Simulation summary

A15 Nb<sub>3</sub>Ir
functional: DFT (PBE)
lattice parameter a: 5.164 Å
experiment: a = 5.133 Å (A15)

Hf-Sn compound Hf<sub>5</sub>Sn<sub>3</sub> (space group P6<sub>3</sub>/mcm, hexagonal)
functional: DFT (PBEsol)
volume per atom: 21 A^3/atom
experiment: volume 22.19 Å³/atom (diffraction)

cesium cadmium indium telluride CsCdInTe<sub>3</sub> (space group C2/c, monoclinic)
functional: HSE06 hybrid DFT
E<sub>f</sub>: -0.8 eV atom⁻¹

full-Heusler Pd<sub>2</sub>TiSn
functional: SCAN
magnetic moment per atom: 0.0 μB per atom

AlB2-type ZrB2 (space group P6/mmm)
functional: vdW-DF3-opt2
C<sub>33</sub>: 439 GPa
C<sub>44</sub>: 257 GPa
C<sub>66</sub>: 254 GPa
experiment: C33 436.1 GPa (single crystal, 300 K), C44 248 GPa (hexagonal), C66 255.4 GPa (single crystal, 300 K, rectangular parallelepiped resonance)

haydeeite (Cu<sub>3</sub>Mg(OH)<sub>6</sub>Cl<sub>2</sub>)
functional: revTPSS
E<sub>f</sub>: -1.0 eV atom⁻¹

vulcanite CuTe
functional: rev-vdW-DF2
E<sub>f</sub>: 0.0 eV atom⁻¹
experiment: formation enthalpy -23.5 kJ/mol, or -0.122 eV per atom (give or take 0.016, at 298 K, from the electromotive force of cells)

B27-TiB
functional: r2SCAN0
volume per atom: 10 A^3/atom
experiment: volume 10.67 Å³/atom (diffraction)

AgBiP2Se6 (space group R-3), on the r2SCAN+rVV10 structure
functional: DD-RSH-CAM with spin-orbit coupling
calculated band gap: 1.8 eV
experiment: band gap 1.6 eV (an indirect gap, at 20 K, by optical transmission, on a thin flake)

ilmenite NaBiO<sub>3</sub> (space group R-3, rhombohedral)
functional: DFT (PBE)
lattice parameter a: 5.666 Å
c-axis lattice parameter: 16.316 Å
experiment: a = 5.56, c = 16.02 Å (diffraction)

Heusler Pd2HfAl (space group Fm-3m)
functional: r2SCAN+D4
volume per atom: 16 A^3/atom

trippkeite CuAs<sub>2</sub>O<sub>4</sub>
functional: r2SCAN+D3
remark: with HSE06's ε∞
highest phonon frequency as q → 0 including the nonanalytic term: 788 cm⁻¹

tantalum aluminum carbide Ta<sub>4</sub>AlC<sub>3</sub> (space group P6<sub>3</sub>/mmc, hexagonal)
functional: r2SCAN+rVV10
C<sub>33</sub>: 451 GPa
C<sub>44</sub>: 148 GPa
C<sub>66</sub>: 178 GPa

o-SiP, at the r2SCAN+rVV10 geometry
functional: G₀W₀@r2SCAN
calculated band gap: 2.1 eV
experiment: band gap 1.71 eV

Li2B4O7 (space group I41cd)
functional: RPBE
remark: it relaxed far from the starting structure
volume per atom: 10 A^3/atom
experiment: volume 8.89 Å³/atom (diffraction)

chalcopyrite CuInSe<sub>2</sub>
functional: vdW-DF3-opt2
calculated band gap: 0.0 eV
experiment: band gap 1.05 eV (chalcopyrite)